First-principles data

Zr$_4$Zn$_3$SnO$_{12}$ (Im$\bar{3}$) by PBEsol → volume 12.0 Å³ per atom
In2AlAsSb2 (P3m1) by PET-OMat-S (machine-learned potential) → volume 32.1 Å³ per atom
Mn2ZnAl (P4/mmm), +1.6% uniaxial strain along [001] by PBEsol → volume 12.8 Å³ per atom
ReMoW$_2$Se$_8$ (Pmm2) by GFN1-xTB (tight binding) (remark: doubtful: it relaxed to a cell whose proportions differ from the given one's by over 8%) → volume 19.0 Å³ per atom
SrHfNi4Si4 (C2/m), (010) plane strained biaxially by +3% by PBEsol → volume 14.9 Å³ per atom
CrMo$_2$Ta$_3$N$_6$ (C2/m), (001) plane strained biaxially by -1.5% by PET-OMat-S (machine-learned potential) → volume 10.0 Å³ per atom
Co$_9$NbTaTi (P4mm), (100) plane strained biaxially by -1.6% by MACE-MPA-0 (machine-learned potential) → volume 11.8 Å³ per atom
α-AlLiO$_2$ (R$\bar{3}$m), (0001) plane strained biaxially by +1% by WC → volume 8.3 Å³ per atom [experiment: unstrained AlLiO2 (P41212): volume = 10.52 Å³/atom (diffraction)]
ZrCo$_2$Si$_2$ (I4/mmm), [001] axis strained uniaxially by +3% by PET-OMAD-S (machine-learned potential) → volume 13.3 Å³ per atom
Co$_3$Ge$_2$ (P$\bar{6}$m2), [0001] axis strained uniaxially by -1.5% by CHGNet 0.3.0 (machine-learned potential) → volume 12.9 Å³ per atom
PtPbAs$_2$ (R3m), under an applied pressure of 4 GPa by PET-OMat-S (machine-learned potential) → volume 25.7 Å³ per atom
BiCa$_4$As (I4mm), under an applied pressure of 0.5 GPa by PET-OMAD-S (machine-learned potential) → volume 28.8 Å³ per atom
Hg$_2$SSe (P3m1) by PBEsol → volume 27.3 Å³ per atom
spinel Co$_2$NiS$_4$ by PET-OMat-S (machine-learned potential) → volume 14.5 Å³ per atom
B2 AlRu, under an applied pressure of 6 GPa by LAK → volume 13.3 Å³ per atom [experiment: AlRu (Pm-3m) at ambient pressure: volume = 13.39 Å³/atom (diffraction)]
PtCu$_4$Co$_3$ (P3m1), (0001) plane strained biaxially by +0.8% by EAM (force field) → volume 11.9 Å³ per atom
Hf$_5$S$_2$Se$_8$ (P$\bar{3}$m1), ordered P$\bar{3}$m1 structure with 20% unlike-atom pairs by PBE+D3(BJ) → volume 23.7 Å³ per atom
rock-salt BaSe (Fm-3m), at 0.5 GPa by PET-MAD-S 1.6+D3(BJ) (machine-learned potential) → volume 35.5 Å³ per atom [experiment: BaSe (Fm-3m) at ambient pressure: volume = 35.94 Å³/atom (diffraction)]
In8Te3Se3S2 (Pm) by LDA → volume 29.4 Å³ per atom
BiSbSTe$_2$ (R3m) by SevenNet-0+D3(BJ) (machine-learned potential) → volume 29.8 Å³ per atom
Sc2InAl2N5 (C2/m), -0.5% biaxial strain in the (010) plane by PBEsol → volume 10.3 Å³ per atom
Ni$_2$CoSi$_6$ (I4/mmm), under an applied pressure of 4.5 GPa by GFN1-xTB (tight binding) → volume 13.9 Å³ per atom
alpha-Ti (P6$_3$/mmc), (0001) plane strained biaxially by +1% by PBE → volume 17.5 Å³ per atom [experiment: unstrained Ti (P63/mmc): volume = 17.66 Å³/atom (diffraction)]
AlGaP$_2$ (P$\bar{4}$m2) by LDA → volume 20.1 Å³ per atom